Calculated properties

With evGW0@r2SCAN, we obtain for C2HgN2O2 in Cmce, No. 64 a calculated direct band gap of 6.452 eV. Experiment gives C2HgN2O2 (Cmce) an optical gap of 4.4 eV (optical measurement). Calculations on CrFeO6Sr4 in C2/m, No. 12 (+1.6% uniaxial strain along [001]) with HSE06 yield a calculated direct band gap of 1.828 eV and a maximum spin magnetic moment on a single atom of 3.600 Bohr magnetons. With HSE06, we obtain for Ba2CdF2Se2 in P-4m2, No. 115 (+2.4% shear strain between [100] and [001]) a calculated direct band gap of 2.893 eV, a median optical transition energy E_med of 6.701 eV, a strain energy Es of 1.318 meV per atom and a shearing stress of 0.703 GPa. Calculations on MgS in P3m1, No. 156 with PBEsol yield a calculated direct band gap of 3.320 eV. Calculations on Na2CdSiSe3Te in Cm (at 0.5 GPa) with r2SCAN0 yield a calculated direct band gap of 3.214 eV. Calculations on CaNb2O8Sn in I-4m2, No. 119 with HSE06 yield a calculated direct band gap of 3.744 eV and a median optical transition energy E_med of 9.514 eV. Calculations on Mg2OS in I-42d, No. 122 with HSE06 yield a calculated direct band gap of 3.926 eV. Calculations on CdCl6CsIn in P312, No. 149 with DD-r2SCANH yield a calculated direct band gap of 7.078 eV. Calculations on C7H4Br2O in P21/m with DD-RSH-CAM yield a calculated direct band gap of 4.368 eV. Calculations on ordered Mg0.5Zn0.5S0.5Se0.5 in R3m, No. 160 with r²SCAN yield a calculated direct band gap of 2.207 eV. Calculations on C10H2F4O2S in P-1, No. 2 (at 2 GPa) with r2SCAN+D3(BJ) yield a calculated direct band gap of 3.411 eV. With PBE0, we obtain for Cu2HgS4Ti in I-42m, No. 121 (+2.25% uniaxial strain along [100], other dimensions held) a calculated direct band gap of 2.136 eV. With DD-r2SCANH, we obtain for NaYSSe in R3m a calculated direct band gap of 4.347 eV and a median optical transition energy E_med of 7.481 eV. Calculations on In4Al2Sb3As3 in P-4m2 with r2SCANh yield a calculated direct band gap of 0.680 eV. With HSE06+D3(BJ), we obtain for PtS8SnTi2 in P2/m, No. 10 a calculated direct band gap of 1.260 eV. Calculations on C4H6O2 in Fdd2, No. 43 (at 8 GPa) with optPBE-vdW yield a calculated direct band gap of 4.794 eV.